Relaxed structures from a DFT study of Al on Zr's site in ZrO2 (P42/nmc)

They can include metastable forms and reference structures, such as a clean host or a free molecule. Learned potentials proposed many of the starting structures, and made any amorphous part.

A periodic cell (AlO40Zr19, charge +1), relaxed in r2SCAN with forces of up to 0.36 eV/Å left:
60
Lattice="3.6008 7.2017 -5.2272 3.6008 7.2017 5.2272 7.2017 -3.6008 -5.2272" pbc="T T T"
O 9.9 2.782 -8.041
O 8.047 4.482 -7.617
Zr 9.886 4.542 -6.467
Zr 6.291 4.571 -6.533
O 6.27 2.751 -5.558
O 9.845 2.683 -5.478
O 6.066 6.391 -5.53
O 9.917 6.415 -5.477
O 13.705 10.019 -5.437
O 7.996 1.022 -5.061
O 4.386 4.37 -5.059
O 8.018 8.149 -5.054
O 8.12 4.608 -5.035
O 11.899 8.128 -5.017
Zr 4.517 2.575 -4.024
Zr 11.691 6.315 -3.955
Zr 8.109 -0.629 -3.891
Zr 8.09 2.811 -3.945
Zr 4.457 6.021 -3.873
Zr 8.05 6.404 -3.912
Zr 8.106 9.905 -3.926
Zr 11.717 9.911 -3.92
O 4.845 8.094 -3.627
O 2.719 2.562 -2.98
O 6.302 5.944 -2.996
O 6.346 10.274 -2.988
O 9.891 2.649 -2.875
O 6.271 2.762 -2.928
O 9.84 6.388 -2.871
O 9.887 9.734 -2.913
O 6.349 -1.056 -2.832
O 4.6 0.871 -2.449
O 8.042 0.939 -2.41
O 8.116 4.439 -2.403
O 4.391 4.451 -2.395
O 7.887 8.081 -2.367
O 11.731 8.052 -2.421
O 8.203 11.778 -2.407
O 4.8 8.085 -2.13
Zr 2.791 0.919 -1.457
Zr 9.835 4.463 -1.378
Zr 9.88 8.077 -1.355
Zr 6.313 0.963 -1.31
Zr 2.629 4.512 -1.289
Zr 6.259 4.567 -1.349
Zr 6.354 11.629 -1.348
Al 6.525 8.053 -1.159
O 6.233 6.43 -0.379
O 6.317 9.683 -0.394
O 2.448 2.646 -0.319
O 6.331 2.696 -0.271
O 10.118 6.165 -0.232
O 4.496 4.479 0.196
O 8.054 4.501 0.199
O 8.251 7.979 0.175
O 4.232 8.108 0.356
Zr 8.178 6.222 1.305
Zr 4.497 6.287 1.278
O 6.352 6.389 2.27
O 4.482 8.104 2.999

A periodic cell (AlO40Zr19, charge +3), relaxed in r2SCAN with forces of up to 0.33 eV/Å left:
60
Lattice="3.6008 7.2017 -5.2272 3.6008 7.2017 5.2272 7.2017 -3.6008 -5.2272" pbc="T T T"
O 9.981 2.922 -8.047
O 10.032 6.061 -8.02
O 8.035 4.51 -7.628
Zr 6.208 4.463 -6.588
Zr 9.727 4.479 -6.466
O 6.212 2.67 -5.472
O 6.211 6.258 -5.535
O 9.935 2.687 -5.384
O 9.898 6.287 -5.368
O 13.468 9.948 -5.441
O 4.435 4.456 -5.078
O 8.093 0.95 -5.039
O 8.087 4.496 -5.032
O 8.042 8.066 -4.995
O 11.756 8.109 -4.993
Zr 4.406 6.202 -4.076
Zr 8.135 -0.801 -3.992
Zr 4.448 2.616 -3.991
Zr 8.065 2.715 -3.917
Zr 8.219 6.311 -3.911
Zr 11.793 6.381 -3.885
Zr 8.069 9.839 -3.899
Zr 11.699 9.986 -3.924
O 6.26 6.448 -2.982
O 9.917 9.923 -2.877
O 2.731 2.626 -2.805
O 6.269 2.721 -2.842
O 9.809 2.663 -2.777
O 9.962 6.355 -2.806
O 6.205 9.693 -2.783
O 4.483 4.545 -2.482
O 4.561 0.78 -2.376
O 8.049 0.862 -2.417
O 8.106 4.545 -2.442
O 8.143 8.206 -2.373
O 11.801 8.164 -2.415
O 7.992 11.635 -2.437
O 6.418 6.478 -1.509
Zr 6.281 4.31 -1.379
Zr 9.963 8.116 -1.361
Zr 6.315 0.832 -1.267
Zr 2.699 0.896 -1.285
Zr 2.786 4.551 -1.306
Zr 9.869 4.56 -1.302
Al 6.628 8.409 -1.307
Zr 6.207 11.681 -1.278
O 4.677 8.2 -1.114
O 6.319 2.603 -0.224
O 2.762 2.773 -0.211
O 9.899 6.341 -0.193
O 6.339 9.892 -0.214
O 4.688 4.566 0.17
O 7.933 4.591 0.186
O 7.858 7.985 0.208
O 0.944 0.927 0.371
O 4.612 8.05 0.359
Zr 4.367 6.18 1.435
Zr 8.216 6.285 1.393
O 6.271 6.252 2.193
O 4.464 8.049 2.897

A periodic cell (AlO40Zr19, charge +3), relaxed in r2SCAN with forces of up to 0.35 eV/Å left:
60
Lattice="3.6008 7.2017 -5.2272 3.6008 7.2017 5.2272 7.2017 -3.6008 -5.2272" pbc="T T T"
O 9.978 2.917 -8.11
O 7.988 4.499 -7.651
Zr 6.209 4.489 -6.615
Zr 9.708 4.527 -6.492
O 10.022 2.7 -5.506
O 6.273 2.792 -5.476
O 6.196 6.245 -5.522
O 13.46 9.975 -5.542
O 9.863 6.354 -5.366
O 8.091 1.011 -5.109
O 12.03 7.908 -5.078
O 8.139 4.533 -5.027
O 7.997 8.125 -5.014
Zr 4.429 6.222 -4.084
Zr 8.065 -0.743 -4.035
Zr 8.065 2.742 -3.958
Zr 11.74 9.841 -3.994
Zr 8.034 6.362 -3.909
Zr 4.531 2.798 -3.838
Zr 11.612 6.376 -3.766
Zr 7.938 9.818 -3.828
O 2.707 2.741 -2.864
O 9.886 2.67 -2.906
O 6.32 2.781 -2.852
O 6.127 6.6 -2.929
O 9.848 9.835 -2.916
O 6.359 -1.088 -2.798
O 9.854 6.431 -2.791
O 6.167 9.898 -2.777
O 8.006 0.942 -2.506
O 4.535 4.54 -2.47
O 11.753 8.193 -2.465
O 8.064 11.705 -2.504
O 4.516 0.868 -2.389
O 8.073 4.638 -2.398
O 8.025 8.075 -2.358
Al 6.443 7.726 -1.494
Zr 6.229 11.853 -1.491
Zr 2.752 4.516 -1.352
Zr 9.893 8.213 -1.389
Zr 6.283 0.819 -1.336
Zr 2.674 0.904 -1.324
Zr 6.336 4.403 -1.26
Zr 9.864 4.634 -1.269
O 4.689 8.288 -1.129
O 6.543 2.566 -0.29
O 6.365 6.306 -0.311
O 2.632 2.75 -0.245
O 9.879 6.402 -0.196
O 7.057 8.89 -0.116
O 7.844 11.612 0.104
O 4.588 4.38 0.163
O 8.098 4.497 0.234
O 8.275 8.098 0.224
O 4.532 8.158 0.339
O 0.858 0.944 0.379
Zr 4.519 6.152 1.204
Zr 8.067 6.208 1.343
O 6.25 6.358 2.326
O 4.445 8.218 2.887

A periodic cell (AlO96Zr47, charge +3), relaxed in r2SCAN:
144
Lattice="0 -7.2017 10.4544 7.2017 -10.8025 0 7.2017 10.8025 0" pbc="T T T"
O 8.115 -6.242 0.212
O 4.507 -2.69 0.227
O 8.104 -2.678 0.204
O 11.744 -2.69 0.244
O 8.112 0.896 0.236
O 4.455 4.478 0.241
O 8.072 7.994 0.191
O 4.552 -6.322 0.283
O 4.463 0.888 0.258
O 11.76 0.883 0.263
O 8.112 4.47 0.256
O 0.914 0.884 0.478
Zr 8.123 -8.001 1.249
Zr 11.716 -4.52 1.233
Zr 0.809 -1.04 1.182
Zr 4.539 -4.49 1.27
Zr 8.102 -4.457 1.283
Zr 4.578 -0.903 1.273
Zr 8.13 -0.898 1.274
Zr 11.719 -0.907 1.315
Zr 4.471 2.676 1.338
Zr 8.105 2.679 1.306
Zr 11.751 2.674 1.33
Zr 8.075 6.23 1.322
O 9.93 -4.426 2.291
O 6.318 -0.885 2.347
O 9.903 -0.92 2.333
O 2.658 -0.794 2.334
O 6.321 2.749 2.336
O 6.267 6.24 2.348
O 6.404 -8.311 2.386
O 9.817 -8.32 2.4
O 2.727 -4.511 2.362
O 6.319 -4.502 2.352
O 13.585 -0.703 2.396
O 9.902 2.717 2.352
O 8.118 -6.3 2.836
O 0.884 -2.709 2.789
O 4.508 -2.696 2.804
O 8.094 0.903 2.848
O 4.565 -6.393 2.885
O 8.098 -2.69 2.851
O 11.777 -2.6 2.871
O 11.629 0.909 2.868
O 4.523 0.995 2.868
O 4.446 4.426 2.867
O 8.119 4.522 2.906
O 2.823 -0.73 3.799
Zr 2.738 -6.397 3.904
Zr 9.893 -6.272 3.927
Zr 2.71 -2.91 3.856
Zr 6.305 -2.677 3.873
Zr 9.932 -2.692 3.881
Zr 13.539 -2.687 3.927
Zr 6.294 0.89 3.886
Zr 9.848 0.897 3.922
Al 3.034 1.245 3.924
Zr 6.283 4.483 3.926
Zr 6.135 -9.89 3.984
O 8.303 -9.775 4.05
Zr 6.329 -6.273 3.96
O 9.904 -4.481 4.938
O 6.359 -11.726 5.038
O 6.331 -8.089 5.017
O 9.995 -8.037 4.962
O 2.692 -4.618 4.974
O 13.608 -4.452 4.953
O 6.222 -4.439 4.954
O 6.251 -0.896 4.979
O 9.92 -0.895 4.962
O 6.194 2.64 4.955
O 9.933 2.669 5
O 1.1 -2.657 5.434
O 4.28 -2.63 5.439
O 4.262 0.826 5.424
O 4.561 -9.913 5.48
O 8.229 -9.931 5.516
O 4.535 -6.301 5.508
O 11.781 -6.251 5.496
O 8.079 -6.245 5.468
O 8.094 -2.676 5.462
O 11.712 -2.706 5.481
O 8.096 0.901 5.468
O 8.036 4.445 5.534
Zr 11.689 -8.112 6.489
Zr 0.902 -4.532 6.52
Zr 4.474 -4.473 6.515
Zr 8.105 -4.436 6.541
Zr 8.127 -0.889 6.518
Zr 11.668 -0.927 6.532
Zr 7.976 -11.812 6.636
Zr 4.5 -8.079 6.565
Zr 8.096 -7.992 6.551
Zr 11.71 -4.492 6.552
Zr 4.592 -0.888 6.554
Zr 8.096 2.671 6.587
O 9.895 -11.737 7.335
O 2.694 -8.084 7.622
O 6.309 -8.088 7.605
O 9.894 -8.107 7.572
O 2.692 -4.458 7.577
O 6.293 -4.518 7.561
O 9.898 -4.525 7.568
O 13.51 -4.502 7.582
O 6.35 -0.885 7.596
O 9.897 -0.901 7.582
O 6.291 2.685 7.582
O 6.223 -11.723 7.651
O 8.077 -9.949 8.014
O 8.063 -13.463 8.071
O 4.491 -9.878 8.087
O 4.477 -6.298 8.113
O 8.103 -6.327 8.08
O 11.706 -6.309 8.105
O 4.533 -2.681 8.068
O 8.107 -2.734 8.096
O 11.681 -2.723 8.109
O 4.504 0.864 8.056
O 8.116 0.908 8.084
O 0.903 -6.286 8.192
Zr 2.708 -9.933 9.144
Zr 6.287 -9.892 9.132
Zr 9.891 -9.869 9.081
Zr 6.291 -6.293 9.129
Zr 9.909 -6.299 9.142
Zr 2.715 -2.713 9.092
Zr 6.303 0.854 9.121
Zr 6.263 -13.496 9.173
Zr 2.706 -6.329 9.207
Zr 13.477 -6.298 9.162
Zr 6.303 -2.744 9.15
Zr 9.898 -2.727 9.164
O 9.929 -11.68 10.056
O 6.337 -15.297 10.209
O 6.288 -11.68 10.211
O 6.266 -8.091 10.205
O 9.93 -8.106 10.185
O 13.567 -8.136 10.2
O 2.662 -4.486 10.195
O 6.279 -4.521 10.193
O 9.948 -4.519 10.2
O 6.276 -0.949 10.187
O 9.946 -0.928 10.198
O 2.647 -8.15 10.27

A periodic cell (AlO40Zr19, charge +3), relaxed in HSE06:
60
Lattice="3.6008 7.2017 -5.2272 3.6008 7.2017 5.2272 7.2017 -3.6008 -5.2272" pbc="T T T"
O 9.98 2.929 -8.06
O 10.032 6.065 -8.024
O 8.034 4.511 -7.616
Zr 6.204 4.463 -6.597
Zr 9.722 4.479 -6.465
O 6.199 6.26 -5.568
O 6.21 2.675 -5.49
O 9.929 2.682 -5.396
O 9.894 6.29 -5.375
O 13.474 9.951 -5.447
O 4.435 4.46 -5.07
O 8.086 0.953 -5.017
O 8.096 4.498 -5.023
O 8.039 8.061 -4.977
O 11.766 8.106 -4.974
Zr 4.407 6.201 -4.077
Zr 8.134 -0.795 -3.987
Zr 4.445 2.623 -4.002
Zr 8.068 2.72 -3.914
Zr 8.23 6.303 -3.916
Zr 11.79 6.385 -3.876
Zr 8.066 9.833 -3.895
Zr 11.698 9.986 -3.922
O 6.269 6.44 -2.974
O 6.267 2.727 -2.859
O 9.917 9.929 -2.894
O 2.731 2.623 -2.823
O 9.809 2.66 -2.787
O 9.961 6.36 -2.814
O 6.206 9.696 -2.8
O 4.479 4.548 -2.467
O 4.557 0.766 -2.359
O 8.049 0.861 -2.395
O 8.11 4.539 -2.433
O 8.151 8.223 -2.362
O 11.801 8.162 -2.397
O 7.99 11.641 -2.429
O 6.415 6.474 -1.545
Zr 6.279 4.301 -1.384
Zr 9.965 8.115 -1.357
Zr 6.312 0.828 -1.267
Zr 2.701 0.902 -1.282
Zr 2.789 4.55 -1.302
Zr 9.869 4.559 -1.302
Al 6.63 8.405 -1.306
Zr 6.207 11.687 -1.271
O 4.672 8.192 -1.08
O 6.322 2.598 -0.243
O 2.759 2.769 -0.223
O 9.901 6.336 -0.205
O 6.356 9.895 -0.227
O 4.681 4.563 0.179
O 7.934 4.588 0.198
O 7.871 7.987 0.22
O 4.602 8.057 0.348
O 0.944 0.928 0.395
Zr 4.364 6.175 1.432
Zr 8.215 6.285 1.396
O 6.268 6.243 2.155
O 4.465 8.049 2.918

A periodic cell (AlO40Zr19, charge +3), relaxed in DD-RSH-CAM with forces of up to 0.15 eV/Å left:
60
Lattice="3.6008 7.2017 -5.2272 3.6008 7.2017 5.2272 7.2017 -3.6008 -5.2272" pbc="T T T"
O 9.976 2.933 -8.075
O 10.028 6.068 -8.032
O 8.032 4.512 -7.603
Zr 6.199 4.462 -6.604
Zr 9.722 4.479 -6.463
O 6.194 6.259 -5.587
O 6.211 2.679 -5.505
O 13.482 9.952 -5.457
O 9.93 2.679 -5.409
O 9.888 6.293 -5.386
O 4.435 4.462 -5.061
O 8.082 0.953 -4.999
O 8.111 4.497 -5.014
O 8.04 8.058 -4.962
O 11.776 8.105 -4.958
Zr 4.404 6.202 -4.076
Zr 8.131 -0.796 -3.981
Zr 4.44 2.627 -4.012
Zr 8.07 2.721 -3.912
Zr 8.237 6.297 -3.92
Zr 11.791 6.391 -3.871
Zr 8.063 9.825 -3.889
Zr 11.696 9.989 -3.922
O 6.28 6.426 -2.982
O 6.265 2.738 -2.876
O 9.917 9.929 -2.911
O 2.732 2.624 -2.838
O 9.811 2.654 -2.8
O 9.959 6.364 -2.825
O 6.206 9.696 -2.808
O 4.478 4.552 -2.453
O 8.047 0.859 -2.378
O 8.114 4.535 -2.422
O 11.8 8.157 -2.38
O 7.989 11.647 -2.421
O 4.555 0.759 -2.346
O 8.15 8.239 -2.345
O 6.414 6.48 -1.565
Zr 6.279 4.3 -1.391
Zr 9.963 8.114 -1.356
Zr 6.31 0.828 -1.266
Zr 2.7 0.902 -1.281
Zr 2.788 4.545 -1.301
Zr 9.87 4.56 -1.3
Al 6.631 8.406 -1.305
Zr 6.208 11.69 -1.268
O 4.675 8.192 -1.059
O 6.328 2.598 -0.264
O 2.754 2.765 -0.232
O 9.903 6.335 -0.217
O 6.369 9.895 -0.242
O 4.674 4.555 0.19
O 7.936 4.585 0.211
O 7.872 7.988 0.229
O 0.944 0.927 0.412
O 4.59 8.067 0.356
Zr 4.365 6.169 1.427
Zr 8.209 6.285 1.397
O 6.267 6.24 2.136
O 4.464 8.05 2.936
